formula; space group; theory; V/N [Å3/atom]; expt.
NdBi15SbOSe10; Pm; r²SCAN+rVV10; 31; -
Li4Ca3AlPN6; P2/m; r2SCAN meta-GGA; 11; -
Sm2RhSi; Amm2; r2SCAN meta-GGA; 23; -
Hf2O3Se; P4/nmm; r²SCAN+rVV10; 13; -
AcSc15Te16; P-3m1; r2SCAN meta-GGA; 27; -
indium metal; Cmcm; r²SCAN+rVV10; 26; In (I4/mmm): volume = 26.14 Å³/atom (diffraction)
GaRhSe3; Pnma; r2SCAN meta-GGA; 24; -
Al8C3N4; Cm; r²SCANh; 11; Al8C3N4 (R-3m): volume = 10.93 Å³/atom (diffraction)